crystal  symmetry  system  theory  remark  result  experiment
Mg4ZnCd3Al4  P-43m  -  LDA  -  density of states within about 0.4 eV of the Fermi level 0.365 states/eV per atom  -
Sc3In3AlN7  R3m  -  r2SCAN+rVV10  -  computed band gap 1.5 eV  -
Ba2BiSbO2Te3  Cm  -  PBEsol  -  shear modulus (Hill average) 20.50 GPa; Young's modulus (Hill average) 51.51 GPa; highest zone-centre vibration of the computed cell 540.6 cm⁻¹; energy of mixing from Ba2Bi2O2Te3 and Ba2Sb2O2Te3 in the C2/m structure -0.320 meV/atom; Poisson's ratio (Hill average) 0.256; longitudinal speed of sound in a polycrystal 3.096 km/s  -
SrLa2SnO6  R3  -  MACE-MPA-0 (machine-learned potential)  -  shear modulus (Hill average) 43.04 GPa; Young's modulus (Hill average) 113.0 GPa; elastic constant C11 189.2 GPa; elastic constant C12 99.05 GPa; elastic constant C13 62.99 GPa; elastic constant C33 118.7 GPa  -
Sc2In2AlN5  R3m  -  r²SCAN  -  computed band gap 2.2 eV  -
OsTl2  I4/mmm  -  TM  -  density of states within about 0.2 eV of the Fermi level 0.933 states/eV per atom; mean Fermi velocity 3.075 10⁵ m/s  -
BaSrGe  F-43m  -  HSE06  -  computed smallest direct gap 0.571 eV  -
Ga6P2As3Sb  P-4m2  -  r²SCAN  -  volume 23 Å³ per atom  -
In2PN  P-4m2  -  r²SCAN  -  computed band gap 0.0 eV  -
Li2YBiTe4  P2/m  -  r²SCAN  -  hole mass (harmonic mean over directions) 0.292 m_e  -
CaV2O5  Pmmn  -  r²SCAN  -  net moment 0.0 μB per atom  -
Ca6AgAuSn4  I4/mmm  -  r²SCAN  -  energy of formation -0.7 eV per atom  -
CaZnSn  P63mc  at p = 0.5 GPa  PBEsol  -  lattice constant a 4.606 Å; lattice constant c 7.383 Å; density 5.489 g/cm³; mean distance to the nearest neighbour 2.829 Å  CaZnSn (P63mc) at ambient pressure: a = 4.621, c = 7.643 Å
t-lanthanum vanadate  -  +3% uniaxial deformation along [001]  PBEsol  -  lowest optical phonon at the zone centre (negative if imaginary) 86.63 cm⁻¹; mean lattice thermal conductivity at 300 K 6.188 W/(m K); lattice thermal conductivity across the c axis at 300 K 5.641 W/(m K); lattice thermal conductivity along the c axis at 300 K 7.282 W/(m K); mean lattice thermal conductivity at 300 K with a single isotope of each element 6.193 W/(m K)  -
Sn5SSe3Te  R3m  -  PET-OMat-S (machine-learned potential)  -  shear modulus (Hill average) 12.63 GPa; Young's modulus (Hill average) 33.34 GPa; elastic constant C11 65.71 GPa; elastic constant C12 21.30 GPa; elastic constant C13 24.21 GPa; elastic constant C33 29.51 GPa  -
Mn6SSe2Te3  Pm  -  r²SCAN  not the ground state  net moment 2.5 μB per atom  -
YHfB4  P6/mmm  1/1 SL  vdW-DF2  -  volume 11 Å³ per atom  -
CdZrAg  P63/mmc  -  LDA  -  energy of formation -0.2 eV per atom  -
Nb2Fe3Sn2  R3m  -  PBEsol  -  lowest optical phonon at the zone centre (negative if imaginary) 133.5 cm⁻¹  -
La2Zn2AsSbO2  P4mm  (001) plane strained biaxially by +2.4%  r²SCAN  -  lowest optical phonon at the zone centre (negative if imaginary) 44.19 cm⁻¹  -
rock-salt InSe  Fm-3m  +2.25% biaxial strain in the (001) plane  r²SCAN  -  density 6.268 g/cm³; longest distance from Se to its first shell of neighbours 2.997 Å  unstrained InSe (rhombohedral, R3m): density 5.53 g/cm³
Rb2InBiI6  R-3  -1.2% biaxial strain in the (11-20) plane  r²SCAN  -  lowest optical phonon at the zone centre (negative if imaginary) 18.66 cm⁻¹  -
LaTeF  P4/nmm  -  SOGGA  -  energy of formation -2.7 eV per atom  -
strontium peroxide  Immm  +1% uniaxial deformation along [100]  DD-r2SCANH  -  computed band gap 6.0 eV  -